Calculated properties

We ran GGA-PBE on a chlorine atom occupying a sulfur lattice site (Cl_S) (site 1 of 4) in trigonal Cd3 S4 Se2 Zn3 in P3m1 (substitution level 1/12) (remark: doubtful) and found that its substitution energy E_sub is 0.71 eV.

When a lead atom occupying an indium lattice site (Pb_In) in rhombohedral ordered In0.5Al1.5O3 in R3 (substitution level 1/4) is calculated with rSCAN (remark: doubtful: it includes the strain energy of another functional's geometry), the substitution energy E_sub is 3.36 eV.

We ran r2SCAN+rVV10 on a 2D sheet of Bi3 Sb1 Te6 (remark: doubtful) and found that its E_vac − E_CBM is 4.23 eV.

When a neutral vacant molybdenum site (Va_Mo) (site 1 of 2) in trigonal C3 Mo1 Si2 in P3m1 (48-atom cell, chemical potentials of the pure elements) is calculated with DFT-LDA (remark: doubtful: it includes the strain energy of another functional's geometry), the energy of formation is 3.40 eV.

When β-Si3N4 (0001) in P63/m (film 7.3 angstroms in thickness) is calculated with PBE0@PBE, the calculated energy gap is 4.00 eV. As measured, bulk Si3N4 (amorphous) has a band gap of 5.0 eV (298 K).

When tetragonal Ge1 Si1 W1 in I4mm is calculated with PET-OMat-S (machine-learned potential), the volume per atom is 14.5 Å^3/atom.

When a 2D sheet of α-GeSe (layer count 2) is calculated with r²SCAN, the E_vac − E_CBM is 3.50 eV. In experiments on GeSe (Pnma), the electron affinity is 4.27 eV (ionisation energy less the band gap).

When the (110) surface of ZnTe in F-43m (6.6 Å film) is calculated with HSE06@PBE, the calculated lowest direct bandgap is 2.557 eV. In experiments on bulk ZnTe (F-43m), the band gap is 2.3 eV (bulk).

We ran GGA-PBEsol on monoclinic C2 K1 La1 O6 (010) in Cm (film 7.8 angstroms in thickness) and found that its E_vac − E_CBM is 2.19 eV.

When a 2D sheet of monoclinic ordered W0.5Mo0.5SSe in Cm (1L) is calculated with DFT-LDA, the me* is 0.40 mₑ.

When a neutral C vacancy in SiC in Imm2 (under +2.25% of biaxial strain in the (110) plane, 32-atom cell, Si-rich) is calculated with rVV10 (remark: doubtful: it includes the strain energy of another functional's geometry), the energy of formation is 3.87 eV.

When tetragonal Ga1 In2 P3 (100) in I-4m2 (film 4.0 angstroms in thickness) is calculated with PBE+D3(BJ) (remark: doubtful: it includes the strain energy of another functional's geometry), the γ_surf is 0.73 J m-2.